Crystal & Symmetry & System & Method & Result & experiment \\
\hline
rhombohedral GeSc2Se2Te2 & R-3m & external pressure of 3 GPa & PBE+D3(BJ) & unit-cell parameter a 3.681 Å; lattice constant c 44.45 Å; density 5.498 g/cm³; average nearest-neighbor distance 2.651 Å; minimum first-shell distance around Te 2.767 Å; maximum first-shell Te–neighbour separation r_max 2.767 Å & - \\
Li2AgAl & F-43m & - & PBE & unit-cell parameter a 6.306 Å; density 3.940 g/cm³; average nearest-neighbor distance 2.730 Å & a = 6.35 Å (diffraction) \\
triclinic O14P4SrV2 & P-1 & uniaxial strain ε = -1.5% along [010] & PBEsol & unit-cell parameter a 4.816 Å; lattice constant b 7.014 Å; lattice constant c 7.911 Å; density 3.471 g/cm³; average nearest-neighbor distance 1.613 Å; minimum first-shell distance around V 1.932 Å & - \\
trigonal GaLiS2 & P-3m1 & +3% (0001) biaxial strain & PBEsol & unit-cell parameter a 3.620 Å; lattice constant c 5.952 Å; density 3.460 g/cm³; average nearest-neighbor distance 2.530 Å; minimum first-shell distance around S 2.492 Å; maximum first-shell S–neighbour separation r_max 2.644 Å & unstrained GaLiS2 (Pna21): density 2.94 g/cm³ (calculated X-ray density) \\